First-principles data

KBiS2(11-20) slab [R-3m, rhombohedral], 8.2 Å film / r2SCAN+rVV10 / calculated band gap: 2.3 eV; vs experiment: bulk KBiS2 (R-3m): band gap = 1.55 eV (powder, diffuse reflectance)
ZrMo2 [I41/amd, tetragonal], neutral Zr_Mo, under -0.8% of biaxial strain in the (001) plane, 24-atom cell, Zr-rich / optB88-vdW (remark: doubtful: it includes the strain energy of another functional's geometry) / formation energy: 0.7 eV
CsCaBr3 [P63/mmc, hexagonal], neutral Vac_Ca, 30-atom cell / r2SCAN (remark: doubtful: the cell's symmetry or starting geometry may have kept it from a lower structure) / mean outward shift of the defect site's first shell of neighbours: -0.064 Å / largest shift of a host atom: 0.318 Å
SrZrO3 [P4/mbm, tetragonal] / PBEsol / density: 5.464 g/cm³ / mean distance to the nearest neighbour: 2.190 Å / lattice constant a: 5.748 Å / lattice constant c: 4.173 Å / mean distance from Zr to its 6 nearest neighbours: 2.086 Å; vs experiment: SrZrO3 (Pnma): density = 5.48 g/cm³
GeSSe, neutral S_Se in a sheet, 36-atom cell / PW91 (remark: doubtful) / ionization energy: 6.2 eV
GaZnAlO4 [R3m], neutral Ga-on-Zn antisite, 28-atom cell, from the pure elements / PBEsol / formation energy: 0.3 eV
ordered Sn0.2Si0.8C [P3m1, trigonal], B_C (site 1 of 5), 5% B / PBEsol (remark: doubtful) / net spin moment of the cell: 0.233 μB / largest spin moment on one atom: 0.028 μB
MoSBr [F-43m], (001) surface, 5.0 Å film / PBE / ionization energy: 4.8 eV
AuCu2Sn(100) slab [Ama2, orthorhombic], 6.5 Å film / PBE+rVV10L / work function: 4.6 eV
K2PtC2 [P-3m1], Co substituting for Pt, 1 in 6 / r2SCAN / lattice constant a: 5.138 Å / lattice constant c: 5.177 Å / mean distance from the doped site to its 2 nearest neighbours: 1.901 Å / change in volume per atom: -0.248 %
ordered Ge0.125Si0.875 [Pmm2, orthorhombic], Ga_Ge, 1 in 4 / PBEsol / lattice constant a: 3.859 Å / lattice constant b: 7.720 Å / lattice constant c: 5.465 Å / mean distance from the doped site to its 4 nearest neighbours: 2.381 Å / change in volume per atom: 0.043 %
TiBiFe2O6 [R3, rhombohedral] / WC (remark: not the ground state) / formation energy: -1.8 eV per atom
2H-NbS2 [P63/mmc] / PBE+D3(BJ) / lattice constant a: 3.302 Å / lattice constant c: 11.89 Å / density: 4.643 g/cm³ / mean distance to the nearest neighbour: 2.466 Å / mean spacing of the layers: 5.946 Å; vs experiment: a = 3.33, c = 11.95 Å (X-ray diffraction), density = 4.41 g/cm³ (hexagonal)
Fe2PtPd(110) slab [Pmmm, orthorhombic], 6.5 Å film / PBEsol / work function: 5.0 eV
ZrCuSiP [P4/nmm], neutral Si vacancy, 32-atom cell / PBEsol / mean outward shift of the defect site's first shell of neighbours: 0.004 Å / largest shift of a host atom: 0.049 Å
CsNiCl3(11-20) slab [P63/mmc, hexagonal], 10.6 Å film / PBEsol / largest spin moment on one atom: 1.440 μB
3R-CaSi2(10-11) slab [R-3m, rhombohedral], 9.7 Å film / PBEsol / work function: 3.9 eV
Ba2ZrSnO6 [Fm-3m, cubic], neutral Vac_Sn, 40-atom cell / PBEsol (remark: doubtful: the moment doesn't fit the electron count, so bands are partly filled on this k-mesh) / net spin moment of the cell: 3.333 μB / largest spin moment on one atom: 0.400 μB
Si4H, sheet, with Cl for the outermost H / PBE / electron affinity: 4.9 eV
BaCuTeF [P4/nmm, tetragonal] / SevenNet-l3i5 (machine-learned potential) / volume: 23 Å³ per atom
AlCl3 [C2/m, monoclinic], nanosheet, 1 layer / rev-vdW-DF2 / electron affinity: 2.5 eV
ordered Hf0.5Ti0.5O2(001) slab [P21, monoclinic], 15.2 Å film / PBE (remark: doubtful: it includes the strain energy of another functional's geometry) / surface energy: 2.5 J/m²
Rb2Bi2Al2O7 [P-3m1, trigonal] / PBE0@PBE / calculated band gap: 5.4 eV
Li4Co3OF8 [Cm] / PBEsol / lattice constant a: 9.581 Å / lattice constant b: 2.815 Å / lattice constant c: 11.25 Å
SnSi5(010) slab [Imm2, orthorhombic], 11.9 Å film, hydrogen-capped / PBEsol / surface energy relative to the bulk and H2 molecules: 0.187 J/m²
L12 Ni3Pt [Pm-3m, cubic] / PET-OMat-S (machine-learned potential) / volume: 12 Å³ per atom
PdSn4 [Ccce, orthorhombic] / PBE / lattice constant a: 6.540 Å / lattice constant b: 11.67 Å / lattice constant c: 6.530 Å / density: 7.748 g/cm³ / mean distance to the nearest neighbour: 2.826 Å / shortest distance between two atoms: 2.826 Å; vs experiment: a = 6.441 Å (298 K, Bond X-ray diffractometry, on the paper's own axes)
ordered SnS0.5Se0.5 [Pmc21, orthorhombic], nanosheet, 1 layer / rev-vdW-DF2 / electron affinity: 3.4 eV
Ga5AlSbP5 [Cm, monoclinic] / PBE+D3(BJ) / hole mass (harmonic mean over directions): 0.185 m_e
ordered ZnTe0.5Se0.5 [P-4m2, tetragonal], neutral Zn_Te, 32-atom cell, from the pure elements / PET-OMat-S+D3(BJ) (machine-learned potential) / formation energy: 2.7 eV
BiSbTe3, Si substituting for Sb in a sheet, under +0.8% of biaxial strain in its plane, 14.3% Si / PBEsol / largest spin moment on one atom: 0.126 μB
W3Ge2Si4 [Fmm2, orthorhombic] / PBEsol / density of states within about 0.4 eV of the Fermi level: 0.173 states/eV per atom